With LDA, we obtain for HgSnAs2 [I-42d] a formation energy from the elements of 0.00 eV/atom. When Si (Cmcm) is measured, a = 3.818, b = 10.692, c = 12.637 Å (powder X-ray diffraction, on the paper's own axes). When unstrained Si (Si24, Cmcm) is measured, the density is 2.163 g/cm³. With HSE06, we obtain for open-framework Si (Si24) [Cmcm] (-1.6% uniaxial strain along [010]) a cell length a of 3.840 Å, a b-axis lattice constant of 10.52 Å, a c lattice constant of 12.74 Å, a mass density of 2.175 g/cm3, an average nearest-neighbor distance of 2.323 Å and a minimum distance from Si to its nearest neighbors of 2.311 Å. Calculations on CaZrN2 [R-3m] with HSE06 yield a cell length a of 3.300 Å, a c lattice constant of 16.77 Å, a mass density of 5.019 g/cm3, an average nearest-neighbor distance of 2.308 Å and an average nearest-neighbor distance around Ca (CN = 6) of 2.488 Å. With r2SCAN, we obtain for In3Al4P7 [R3m] (uniaxial ε_[1-100] = +3.6%, ε_⊥ = 0) (remark: without LO-TO splitting) a highest Γ-point phonon frequency of 458 cm⁻¹. Calculations on scheelite-type LuVO4 [I41/a] (-2.4% biaxial strain in the (110) plane) with r2SCAN yield a lowest ω_opt(Γ) (< 0 if imaginary) of 114.8 cm⁻¹, an average high-frequency dielectric constant of 4.975 and an isotropically averaged refractive index n(λ → ∞) of 2.230. Calculations on Li2PtIn [F-43m] with HSE06 yield a formation energy from the elements of -0.64 eV/atom. Calculations on LuAlBr4Cl2 [C2] with r²SCAN+D3(BJ)-ATM+SOC yield a mixing enthalpy with respect to C2 LuAlCl6 and C2 LuAlBr6 of 1.069 meV atom⁻¹. Calculations on Heusler FeCo2Ge (uniaxial strain ε = -1.2% along [110]) with HSE06 yield a computed bandgap of 0.00 eV. When unstrained Mg3V2O8 (Cmce) is measured, the optical gap is 3.85 eV (fundamental absorption boundary, optical absorption). With r²SCAN+rVV10, we obtain for Mg3V2O8 [Cmce] ((100) plane strained biaxially by +1.5%, remaining dimensions unchanged) a computed bandgap of 3.68 eV. With MACE-MPA-0 (machine-learned potential), we obtain for W2TaVC4 [R-3m] a modulus of rigidity (Hill average) of 151.3 GPa, a polycrystalline Young's modulus (Hill) of 399.1 GPa, a C11 of 560.1 GPa, a C12 of 265.2 GPa, a C13 of 286.8 GPa and a C33 of 508.6 GPa. Calculations on CaFeMnP2 [I-4m2] with TM yield a N(E) within ~0.2 eV of E_F of 0.928 states/eV per atom. Calculations on Ga2AlP3 [P3m1] with r²SCAN0 yield a computed direct band gap of 3.771 eV. Calculations on Ga4PAsSb2 [R3m] (pressurized to 4.5 GPa) with PBEsol (remark: without LO-TO splitting) yield a highest Γ-point phonon frequency of 369 cm⁻¹. Calculations on TiCoAl5 [P4/mmm] with SCAN yield a N(E) within ~0.2 eV of E_F of 0.361 states/eV per atom. With PBEsol, we obtain for V2FePd5 [I4/mmm] (using the Co2FePd5 cell parameters) a computed bandgap of 0.00 eV. Calculations on Sc2InAlN4 [Cmmm] ((100) plane strained biaxially by -3%, remaining dimensions unchanged) with HSE06 yield a computed direct band gap of 1.880 eV. With r2SCAN, we obtain for WRuIr2 [Amm2] a cell length a of 4.375 Å, a b-axis lattice constant of 5.500 Å, a c lattice constant of 9.493 Å, a mass density of 19.46 g/cm3 and an average nearest-neighbor distance of 2.696 Å. With PBEsol, we obtain for La2Cu2In [Immm] a compression modulus of 66 GPa. With PET-OMat-S+D3(BJ) (machine-learned potential), we obtain for Sc2InN3 [I4/mmm] (at 20 GPa) a mean atomic volume of 10.8 Å^3/atom. With PBEsol+SOC, we obtain for Sr2MnSnO6 [I4/m] a largest single-site spin moment (m_max) of 2.662 Bohr magnetons and a largest orbital moment magnitude on any atom of 0.029 Bohr magnetons. With PBEsol, we obtain for ZrV2NbN4 [P4/mmm] (remark: not the ground state) a formation energy from the elements of -1.26 eV/atom. With MS-PBEl, we obtain for BaMnN3 [Cmcm] (remark: doubtful: the average over energy may be far from the value at the Fermi level itself, and can even change the other way) a N(E) within ~0.2 eV of E_F of 0.418 states/eV per atom. Calculations on GeAs2Te4 [R-3m] with optB88-vdW yield a computed bandgap of 0.32 eV. Calculations on TiMo3 [P4/mmm] with r2SCAN yield an electrical resistivity at 300 K of 7.8 uOhm cm.